DFT results

tin telluride [I4/mmm] | r2SCAN | formation energy per atom -0.2 eV per atom [measured: SnTe (Fm-3m): formation enthalpy -60.67 kJ/mol, or -0.3144 eV/atom (298 K, mass spectrometry of the vapour)]
Ta3WTe8 [P-6m2], at 8 GPa | r2SCAN+rVV10 | cell length a 3.528 Å | c lattice constant 26.25 Å | calculated density 10.26 g cm⁻³ | mean nearest-neighbour (NN) spacing 2.735 Å | shortest bond length from W to its first coordination sphere 2.704 Å | maximum distance from W to its first-shell neighbors 2.704 Å
TaW4MoN6 [P-6m2], -1.5% biaxial strain in the (11-20) plane | PBEsol | near-Fermi-level density of states (DOS, window half-width ≈ 0.4 eV) 0.462 states/eV per atom | strain energy 12.69 meV/atom | average of the two in-plane principal stresses (tension taken as positive) -12.95 GPa
Ta2Ru4CoNi [P4/mmm], -3% uniaxial strain along [001], other dimensions held | mBEEF (remark: doubtful) | strain energy 16.10 meV/atom
C28H18N2O2 [P21/c], at 3 GPa | optPBE-vdW | average volume per atom 8 Å3/atom [measured: C28H18N2O2 (P21/c) at ambient pressure: volume 9.75 Å³/atom (296 K, diffraction)]
Hg3Cd5Se6Te2 [R3m], -0.75% uniaxial strain along [1-100] | r2SCAN (remark: doubtful: the k-mesh, or the interpolation on it, may be too coarse) | shortest bond length from Te to its first coordination sphere 2.784 Å
hafnium titanate [Cmmm] | PBEsol | polycrystalline shear modulus in the Voigt-Reuss-Hill approximation 109.4 GPa | Young's modulus (Voigt–Reuss–Hill average) 283.1 GPa | Hill-averaged Poisson ratio 0.294 | longitudinal wave speed c_L in a polycrystal 7.278 km s⁻¹ | v_t (polycrystal) 3.929 km s⁻¹
TeS [P1], at 2 GPa | PBEsol (remark: doubtful) | shortest bond length from S to its first coordination sphere 2.104 Å
CuOF [Pna21] | r2SCAN+D3(BJ) | near-Fermi-level density of states (DOS, window half-width ≈ 0.4 eV) 0.384 states/eV per atom | spin polarization near the Fermi level -20.79 % | highest spin moment of any atom 0.926 μ_B
Al2Ag2NiRhTi2 [F222] | PET-OMat-S (machine-learned potential) | formation energy per atom -0.3 eV per atom
SnZn2Rh4Fe [P4/mmm] | LDA | near-Fermi-level density of states (DOS, window half-width ≈ 0.2 eV) 0.261 states/eV per atom | spin polarization near the Fermi level -20.77 % | polycrystalline shear modulus in the Voigt-Reuss-Hill approximation 90.80 GPa | Young's modulus (Voigt–Reuss–Hill average) 240.0 GPa | c11 361.3 GPa | c12 127.4 GPa
In2Au2CaSr [P-3m1] | PET-OMat-S (machine-learned potential) (remark: without LO-TO splitting) | top zone-centre optical mode 174 cm^-1